DFT results

Task: estimate the DFT-PBE result for HfZrN2(101) (I4_1/amd) (film 8.1 angstroms in thickness).
Answer: work function φ 2.54 eV

Q: What does PBE+D3(BJ) give for a selenium atom occupying a sulfur lattice site (site 6 of 9) in monoclinic TaS3 (P2_1/m) (1 of 36 replaced)?
A: The electronic DOS in a window of about ±0.4 eV centered on the Fermi energy is 0.124 states/eV per atom.

Q: What does DFT-PBE give for MoP(11-20) (P-6m2) (film 11.3 angstroms in thickness)?
A: The electronic DOS in a window of about ±0.2 eV centered on the Fermi energy is 0.747 states/eV per atom.

Task: estimate the DFT-PBE result for the (010) surface of Ni2SiGe (Pmc21) (5.8 Å film).
Answer: electronic DOS in a window of about ±0.2 eV centered on the Fermi energy 0.646 states/eV per atom

Task: estimate the DFT-PBE result for hexagonal TaSi2(0001) (film 10.9 angstroms in thickness).
Answer: electronic DOS in a window of about ±0.2 eV centered on the Fermi energy 0.701 states/eV per atom

Q: What does EAM (force field) give for CoCu(11-20) (P-6m2) (film 5.0 angstroms in thickness)?
A: The surface energy is 1.97 J/m^2.

Q: What does DFT-PBEsol give for CoCuTe4(001) (P2_1/c) (film 6.3 angstroms in thickness)?
A: The work function φ is 4.65 eV.

Task: estimate the PW91 result for In2AlN3(100) (Cmc2_1) (film 15.3 angstroms in thickness).
Answer: CBM depth below vacuum 4.15 eV

Task: estimate the DFT-PBEsol result for Y2ScAlN4 (R3m).
Answer: Voigt–Reuss–Hill shear modulus 113.8 GPa, polycrystalline Young's modulus (Hill) 285.1 GPa, elastic constant C11 341.6 GPa, elastic constant C12 129.9 GPa and elastic constant C13 97.12 GPa

Q: What does SevenNet-l3i5 (machine-learned potential) give for Sn2GeSi(11-20) (P3m1) (H-passivated thin film, t = 8.6 Å)?
A: The surface energy referenced to the bulk and molecular H2 is 0.472 J/m^2.

Task: estimate the DFT-PBEsol result for Ta3NbN4O4 (Cm).
Answer: mean atomic volume 13.4 Å³/atom

Experiment gives NiAs2 (Pnnm) a = 4.758, b = 5.795, c = 3.545 Å (powder, on the paper's own axes).
Task: estimate the DFT-PBEsol result for rammelsbergite (NiAs2).
Answer: a-axis length 4.662 Å, lattice constant b 5.757 Å and c-axis lattice parameter 3.573 Å

Task: estimate the DFT (LDA) result for SbOBr (P4/nmm).
Answer: mean atomic volume 18.9 Å³/atom

Task: estimate the hybrid DFT (HSE06) result for SnPtS4 (C2/m).
Answer: calculated band gap 1.30 eV

Task: estimate the SCAN result for MgZn2Te3(11-20) (P3m1) (film 8.7 angstroms in thickness) (remark: doubtful: it includes the strain energy of another functional's geometry).
Answer: surface energy 0.32 J/m^2

Task: estimate the PET-OMAD-S (machine-learned potential) result for HfMoN2 (P-6m2).
Answer: Voigt–Reuss–Hill shear modulus 170.9 GPa, polycrystalline Young's modulus (Hill) 428.2 GPa, elastic constant C11 515.5 GPa, elastic constant C12 149.9 GPa, elastic constant C13 170.8 GPa and elastic constant C33 592.3 GPa